DFT results

formula, symmetry, system, method, theoretical band gap [eV], measured
InRu4Sc5, #123, -, r2SCAN-L, 0.00, -
C2H2BClF3N, #2, at a pressure of 1 GPa, DFT (LDA), 4.35, -
antimony selenobromide (SbSeBr), #186, -, DD-r2SCANH, 1.60, "SbSeBr (SbSI type, Pnma): band gap 1.84 eV"
H4Rb2Zn, #139, -, hybrid DFT (HSE06), 2.55, -
Bi2GaGe, #225, -, DFT (LDA), 0.00, -
ordered In0.75Al0.25P, #166, "uniaxial [0001] strain of +3%, laterally clamped", hybrid DFT (HSE06), 0.00, "In0.75Al0.25P (alloy, P63mc): band gap 2.05 eV (nanostructure, 300 K, cathodoluminescence)"
C14H20CuF12N2O2, #13, -, rVV10, 0.97, -
platinum dibismuthide (PtBi2), #12, -, hybrid DFT (HSE06), 0.00, "PtBi2 (β, Pa-3): band gap 0 eV (a metal, no gap)"
Al2Co2IrMn2Pd, #74, -, SCAN+rVV10, 0.00, -
CaGeO4Sr, #63, -, mBJ, 4.61, -
rhombohedral Sb2Te3, R-3m, +3.6% shear strain between [11-20] and [1-100], M06-SX, 0.41, "unstrained Sb2Te3 (rhombohedral, R-3m): band gap 0.3 eV"
C3Nb5S6Ta, #8, -, HSE03, 0.00, -